First-principles data

At the PBE+D3(BJ) level, AlAsS2Se2 in P-4, No. 81 shows a density ρ of 3.464 g/cm3, an average distance from each atom to its closest neighbor of 2.290 Å, a unit-cell edge length a of 6.102 Å, a c-axis length of 8.342 Å and an average distance from As to its 4 nearest neighbors of 2.307 Å.
According to PBE+D3(BJ), a 2D sheet of NiClBr (bilayer, 180° twist, Cl on top of Br) (remark: doubtful) has a valence band maximum below the vacuum level of 5.42 eV.
At the PET-OMat-S (machine-learned potential) level, AlInGa2Sb4 in P3m1 (2 + 2 superlattice) shows an enthalpy of formation of -0.12 eV atom⁻¹.
At the GGA-PBEsol level, Sn2Pb2Se2TeS in P4/mmm, No. 123 (superlattice with a 3 + 3 repeat) shows a V/N of 28.1 A^3/atom.
According to MACE-MPA-0 (machine-learned potential), Cd4SSe2Te in Pmmm, No. 47 has a Debye temperature Θ_D from the average sound velocity of 215.4 K.
At the PET-MAD-S 1.6 (machine-learned potential) level, ZrHfCN in P3m1, No. 156 (superlattice with a 2 + 2 repeat) shows an enthalpy of formation of -1.40 eV atom⁻¹.
At the r2SCAN meta-GGA level, chalcopyrite ZnGeAs2 in I-42d shows a V/N of 22.5 A^3/atom. Experiment gives it a volume of 22.40 Å³/atom (diffraction).
According to GGA-PBE, PtMnTe2 in Pmma, No. 51 has a N(E) within ~0.4 eV of E_F of 0.710 states/eV per atom, a spin polarization around the Fermi energy of -18.58 % and a largest single-site spin moment (m_max) of 3.151 μ_B.